DFT results

alpha-Cs3Sb2Cl9 in P-3m1; DFT (LDA); volume per atom 28 A^3/atom [measured: Cs3Sb2Cl9 (P321): volume 33.68 Å³/atom (diffraction)]
GaCd2NaSe3S in Cm; MACE-MPA-0+D3(BJ) (machine-learned potential); volume per atom 27 A^3/atom
BaB2GeO6 in R-3, -1.5% uniaxial strain along [0001]; MACE-MPA-0 (machine-learned potential); volume per atom 12 A^3/atom
Sn2Lu2O7 in C2/m; SevenNet-l3i5 (machine-learned potential); volume per atom 16 A^3/atom
SrSb2 in P21/m; DFT-PBEsol; volume per atom 30 A^3/atom
ferroelectric NbLiO3 in R3c; PET-OMat-S (machine-learned potential); volume per atom 11 A^3/atom [measured: volume 10.55 Å³/atom (diffraction)]
TaNbV2O10 in Amm2; DFT-PBEsol; volume per atom 15 A^3/atom
MgS in R3m; DFT (LDA); volume per atom 22 A^3/atom [measured: MgS (Fm-3m): volume 17.61 Å³/atom (diffraction)]
InAuAs2 in P2/m; BEEF-vdW; volume per atom 24 A^3/atom
CoKS2 in R3m; DFT-PBEsol; volume per atom 18 A^3/atom
ZnGaInO4 in R3m, +1% (10-10) biaxial strain; SOGGA11; volume per atom 12 A^3/atom
NbCr2C2 in R-3m, +1.5% uniaxial strain along [1-100]; DFT (LDA); volume per atom 10 A^3/atom
Au3La2Si in Pmm2; DFT-PBEsol; volume per atom 23 A^3/atom
Ag3LiY2Ba2 in I4mm, uniaxial [001] strain of -1.5%; HISS; volume per atom 30 A^3/atom
RbKAuBi in Ama2; SevenNet-0 (machine-learned potential); volume per atom 40 A^3/atom
Al3Cu2NiTiY2 in Amm2; SevenNet-l3i5 (machine-learned potential); volume per atom 17 A^3/atom
Pd3Co in P4/mmm, +2% (001) biaxial strain; SOGGA; volume per atom 14 A^3/atom
cubic antiperovskite SnCa3O; AM05+SOC; volume per atom 22 A^3/atom [measured: volume 22.59 Å³/atom (diffraction)]
AuPtAl2Ba in I4mm; MACE-MPA-0 (machine-learned potential); volume per atom 23 A^3/atom
Ti2C in P42/mnm; optB86b-vdW; volume per atom 13 A^3/atom
PtRb2C2 in P-3m1; DFT-PBEsol; volume per atom 26 A^3/atom [measured: volume 26.08 Å³/atom (diffraction)]
In4BiSb2Se in I-42m; DFT-PBEsol; volume per atom 35 A^3/atom
B2 FeCo, +1.2% (110) biaxial strain; r2SCAN+rVV10; volume per atom 12 A^3/atom [measured: unstrained FeCo (Pm-3m): volume 11.66 Å³/atom (diffraction)]
GaCuS2 in Cc; PET-OMAD-S (machine-learned potential); volume per atom 18 A^3/atom [measured: GaCuS2 (I-42d): volume 18.75 Å³/atom (diffraction)]
AgAl7 in Cmmm; EAM (force field); volume per atom 17 A^3/atom
Ni3IrY2 in R-3m; PET-OMat-S (machine-learned potential); volume per atom 16 A^3/atom
Cu2La6SiGeSe14 in P3; vdW-DF3-opt1; volume per atom 25 A^3/atom
TiTa4 in R-3m, -2.4% biaxial strain in the (0001) plane; hybrid DFT (HSE06); volume per atom 17 A^3/atom
InZr4AlC2 in P-6m2; HSEsol; volume per atom 17 A^3/atom
ordered Ge0.25Si0.75 in R3m; DFT (LDA); volume per atom 20 A^3/atom
Ga2RbKTe4 in I422; SevenNet-0 (machine-learned potential); volume per atom 35 A^3/atom
Al2GaSb3 in I-4m2, external pressure of 0.5 GPa; PBEsol+D3; volume per atom 29 A^3/atom